- SrSc2PbO6 (R32, No. 155): GW (G0W0 from PBE) calculated band-gap energy 0.81 eV
- Ca2TiSnO6 (P4/mmm): PBE0 calculated band-gap energy 4.12 eV
- β-SnS, +1.6% strain along [001], no Poisson relaxation: rev-vdW-DF2 (remark: doubtful) calculated band-gap energy 0.55 eV [measured: unstrained SnS (orthorhombic layered, Pnma): band gap = 1.15 eV (80 K, optical absorption)]
- Cu3Te2 (P4mm, No. 99): DFT (PBEsol) calculated band-gap energy 0.00 eV
- Y2MnAlO6 (R-3, No. 148): DFT (PBEsol) calculated band-gap energy 0.00 eV
- TaNbP2 (Imm2): DFT-LDA calculated band-gap energy 0.00 eV
- lucabindiite (KAs4O6Cl): r2SCAN meta-GGA calculated band-gap energy 3.61 eV
- Nb2S5 (Cmmm, No. 65): HSEsol calculated band-gap energy 0.00 eV
- LiInO2 (R-3m, No. 166), +0.75% axial strain in the [0001] direction: DFT (PBEsol) calculated band-gap energy 2.34 eV [measured: unstrained LiInO2 (tetragonal, I41/amd): band gap = 4.0 eV (powder, UV-vis diffuse reflectance)]
- TiWO5 (Pmc21), +2.25% shear strain between [001] and [010]: DFT (PBEsol) (remark: doubtful: the cell may not be fully relaxed) calculated band-gap energy 0.83 eV
- In2Ga2SbBi3 (Pm), -3.6% biaxial strain in the (001) plane: SCAN calculated band-gap energy 0.00 eV
- Li2S (Fm-3m, No. 225), at the lattice parameters of Li2Se: PBE+D3(BJ) calculated band-gap energy 3.43 eV